According to PET-OMat-S (machine-learned potential), hexagonal Cu$_{2}$SnAg in #187 has a C44 of 26.52 GPa and a Poisson's ratio ν$_{H}$ in the Hill approximation of 0.420.
According to DFT-PBE, L21 Ni$_{2}$MnSb has a volume per atom of 13.9 Å³/atom. Measurements on Ni2MnSb (Fm-3m) find a volume of 13.50 Å³/atom (diffraction).
At the PET-OMAD-S+D3(BJ) (machine-learned potential) level, WMo3S8 in Pmm2 (at 4.5 GPa) shows a volume per atom of 15.5 Å³/atom.
At the PBE+U level, MgZnCr3O8 in P63mc shows a volume per atom of 10.9 Å³/atom.
According to GW (G0W0 from PBE), trigonal InGaAlP$_{3}$ in #156 (ε_[1$\bar{1}$00] = -1.5%, uniaxial) has a calculated minimum vertical band gap of 1.616 eV.
According to DFT-PBEsol, cubic Ti$_{3}$Ag in #223 has a calculated E$_{gap}$ of 0.00 eV.
According to DFT-PBE, simple cubic Bi in #221 has a volume per atom of 35.5 Å³/atom. In the lab, Bi (R-3m) shows a volume of 35.38 Å³/atom (diffraction).
At the PBE+D3(BJ) level, monoclinic ScBN$_{2}$ in #8 (at the lattice parameters of AlBN$_{2}$) shows a density of states within about 0.4 eV of the Fermi energy of 0.194 states/eV per atom.
At the DFT (LDA) level, tetragonal ZrNbCN in #123 (+3.6% equibiaxial strain in (001), other strain components zero) shows a calculated E$_{gap}$ of 0.00 eV.
At the DFT (LDA) level, rhombohedral GeSi$_{2}$N$_{4}$ in #160 (ε_[0001] = +3%, uniaxial) shows an ε$_{∞}$ (isotropic average) of 6.000.
According to r2SCAN+D3(BJ), trigonal Nb$_{4}$S$_{5}$Se$_{3}$ in #156 (+1% biaxial strain parallel to (0001)) has a lattice parameter a of 3.410 Å, a lattice parameter c of 24.81 Å, a crystallographic density D$_{x}$ of 5.109 g/cm³, a mean NN distance of 2.521 Å, a shortest Nb nearest-neighbour distance of 2.471 Å and a maximum first-shell bond length around niobium of 2.605 Å.
According to DFT-PBEsol, InAl3N4 in P3m1 (at 2 GPa) has a total (electronic + ionic) dielectric constant of 9.7.
At the PBE0@PBE level, monoclinic SnGe$_{2}$N$_{4}$ in #11 (-1.5% biaxial strain parallel to (100)) shows a calculated minimum vertical band gap of 3.319 eV.
At the DFT (LDA) level, trigonal LuInN$_{2}$ in #156 (at the lattice parameters of ScInN$_{2}$) shows a calculated E$_{gap}$ of 1.14 eV.
According to r2SCAN+rVV10, monoclinic Sr$_{2}$ZrPbO$_{6}$ in #12 has an effective mass of electrons of 0.38 mₑ.
At the DFT-PBEsol level, monoclinic TaNbMo$_{2}$Ir$_{4}$Si$_{4}$ in #6 (-2.4% equibiaxial strain in (001), other strain components zero) shows a mean NN distance of 2.414 Å, a shortest Nb nearest-neighbour distance of 2.596 Å and a maximum first-shell bond length around niobium of 3.290 Å.